Lattice constant a: calculated and measured

### LaAlSi (I41md)
| source | value | notes |
|---|---|---|
| DFT (LDA) | 4.244 Å | calculated |
| DFT (PBE) | 4.324 Å | calculated |
| DFT (r2SCAN) | 4.338 Å | calculated |
| DFT (PBEsol) | 4.27 Å | calculated |
| expt. | 4.306 Å | single crystal, 150 K, single-crystal X-ray diffraction |

### FeSb3 skutterudite
| source | value | notes |
|---|---|---|
| DFT (PBE) | 9.183 Å | calculated |
| DFT (PBEsol) | 9.045 Å | calculated |
| expt. | 9.212 Å | skutterudite |

### double perovskite Ba2ErSbO6
| source | value | notes |
|---|---|---|
| DFT (PBEsol) | 8.379 Å | calculated |
| expt. | 8.397 Å | diffraction |
| expt. | 8.396 Å | cubic double perovskite |
| expt. | 8.39 Å | cubic double perovskite |

### 3R-AgInO2
| source | value | notes |
|---|---|---|
| PBE0 | 3.294 Å | calculated |
| DFT (PBEsol) | 3.283 Å | calculated |
| hybrid DFT (HSE06) | 3.296 Å | calculated |
| DFT (PBE) | 3.337 Å | calculated |
| DFT (r2SCAN) | 3.29 Å | calculated |
| expt. | 3.277 Å | 3-layer polytype, powder XRD |
| expt. | 3.276 Å | 3-layer polytype, powder X-ray diffraction |

### UFe4Al8 (I4/mmm)
| source | value | notes |
|---|---|---|
| DFT (PBEsol) | 8.586 Å | calculated |
| expt. | 8.736 Å | 295 K |

### double perovskite Cs2KTbCl6
| source | value | notes |
|---|---|---|
| DFT (PBEsol) | 11.11 Å | calculated |
| expt. | 11.16 Å | elpasolite (cubic K2NaAlF6 type), powder X-ray diffraction |
| expt. | 11.129 Å | powder X-ray diffraction |

### Ba2S3 (I41md)
| source | value | notes |
|---|---|---|
| DFT (PBEsol) | 5.884 Å | calculated |
| DFT (PBE) | 6.098 Å | calculated |
| DFT (r2SCAN) | 6.012 Å | calculated |
| expt. | 6.112 Å | experimental cell quoted from ICSD 70058 |

### Cr4Al13Si4 (F-43m)
| source | value | notes |
|---|---|---|
| DFT (PBE) | 10.9 Å | calculated |
| expt. | 10.917 Å | α |
| expt. | 10.9 Å | - |

### K2GeF6 (P-3m1)
| source | value | notes |
|---|---|---|
| DFT (PBEsol) | 5.629 Å | calculated |
| DFT (r2SCAN) | 5.61 Å | calculated |
| expt. | 5.62 Å | Debye-Scherrer X-ray powder diffraction |
| expt. | 5.63 Å | J1_13 type |

### Pd25Ge9 (P-3)
| source | value | notes |
|---|---|---|
| DFT (r2SCAN) | 7.408 Å | calculated |
| expt. | 7.351 Å | - |

### La4InSbS9 (P41212)
| source | value | notes |
|---|---|---|
| DFT (LDA) | 10.07 Å | calculated |
| hybrid DFT (HSE06) | 10.36 Å | calculated |
| DFT (r2SCAN) | 10.36 Å | calculated |
| DFT (PBE) | 10.39 Å | calculated |
| DFT (PBEsol) | 10.17 Å | calculated |
| expt. | 10.273 Å | 293 K, diffraction |

### stannite Cu2CdSiTe4
| source | value | notes |
|---|---|---|
| DFT (PBEsol) | 6.097 Å | calculated |
| DFT (r2SCAN) | 6.148 Å | calculated |
| hybrid DFT (HSE06) | 6.165 Å | calculated |
| expt. | 6.101 Å | tetragonal |
| expt. | 6.11 Å | stannite, 300 K |
| expt. | 6.12 Å | tetragonal |